DFT results

Ti3Ta3C4Si2 (space group P3m1), +1.5% biaxial strain in the (10-10) plane / GGA-PBEsol / mean atomic volume: 12.4 Å^3/atom
F4FeMg2O (space group Cmcm) / r²SCAN / largest local spin magnetic moment μ_spin: 3.660 μB
tetragonal BaO3Ti, biaxially strained by -2.4% in the (001) plane / PET-MAD-S 1.6 (machine-learned potential) / E_strained − E_unstrained: 12.59 meV atom⁻¹ / mean in-plane stress σ∥ (positive = tensile): -6.139 GPa
beta-N4Si3 (space group P6_3/m) / HSE / calculated lowest direct band-gap energy E_dir: 5.936 eV; vs observed: N4Si3 (c (cubic), Fd-3m): band gap = 4.8 eV
InAl5As6 (space group P31m) / HSE06@PBE / calculated band-gap energy: 2.04 eV
Co3Rh (space group Pmm2), uniaxial strain ∥ [001]: -3% / MACE-MPA-0 (machine-learned potential) / mean atomic volume: 11.8 Å^3/atom
CSi (space group P3m1), under 3 GPa pressure / GGA-PBE / calculated band-gap energy: 1.76 eV; vs observed: CSi (α, P63mc) at ambient pressure: band gap = 3.0 eV (300 K)
Ca2O6SbV (space group P2_1/c) / GGA-PBE / DOS within ~0.4 eV of EF: 0.268 states/eV per atom / spin polarization near the Fermi level: 72.91 % / largest local spin magnetic moment μ_spin: 1.487 μB
Li2MgO7Sb2 (space group I4/mmm), under 9 GPa pressure / GGA-PBE / hole effective mass (harmonic mean over directions): 1.820 mₑ
HfN2Zr (space group P-6m2) / DFT-LDA (remark: doubtful) / mean Fermi velocity ⟨vF⟩: 4.925 10⁵ m/s
AsBaNi2P (space group I4mm), biaxially strained by +0.5% in the (001) plane / GGA-PBEsol / mean atomic volume: 18.7 Å^3/atom
MoSSe3V (space group P3m1), under 1 GPa pressure / PBE+D3(BJ) / net spin moment: 0.14 μB per atom
polar orthorhombic HfO2 (space group Pca2_1), under 7.5 GPa pressure / MACE-MPA-0 (machine-learned potential) / mean atomic volume: 10.9 Å^3/atom; vs observed: HfO2 (P21/c) at ambient pressure: volume = 11.53 Å³/atom (diffraction)
Ga4SSeTe2 (space group Pm) / SCAN / calculated band-gap energy: 0.65 eV
L12 Co3Ta (space group Pm-3m), under 5 GPa pressure / MACE-MPA-0 (machine-learned potential) / mean atomic volume: 12.0 Å^3/atom; vs observed: Co3Ta (Pm-3m) at ambient pressure: volume = 12.36 Å³/atom (diffraction)
Hg2SSe (space group Cm) / Stillinger-Weber (force field) (remark: without LO-TO splitting) / top zone-centre optical mode: 340 1/cm
pyrite-type MgTe2 / GGA-PBEsol / hole effective mass (harmonic mean over directions): 0.596 mₑ
O4Pb3Sn (space group Pm) / DFT-LDA / calculated band-gap energy: 1.56 eV
NbP (space group P63/mmc), started as NiAs type / PET-OMat-S (machine-learned potential) / ΔHf: -0.90 eV/atom
MnSe3Sn (space group R3), uniaxial strain ∥ [0001]: +2% / WC / calculated band-gap energy: 0.00 eV
CuBi2AlSe5 (space group P3m1) / rVV10 / DOS within ~0.2 eV of EF: 0.083 states/eV per atom
KNbO3 (space group Amm2) / r²SCAN / length of lattice vector a: 3.968 Å / unit-cell parameter b: 5.714 Å / c lattice constant: 5.739 Å / D_calc: 4.595 g cm⁻³; vs observed: a = 4.007 Å (perovskite, on the paper's own axes), density = 4.59 g/cm³ (298 K)
In5P3Sb2 (space group Cm), biaxially strained by +2.4% in the (001) plane / GGA-PBEsol / maximum distance from P to its first-shell neighbors: 2.621 Å / ε⊥ (normal to the (001) plane): -2.234 %
InN2Sc (space group P4/mmm) / GGA-PBEsol / elastic constant C13: 127.7 GPa / elastic constant C33: 309.3 GPa / elastic constant C44: 130.1 GPa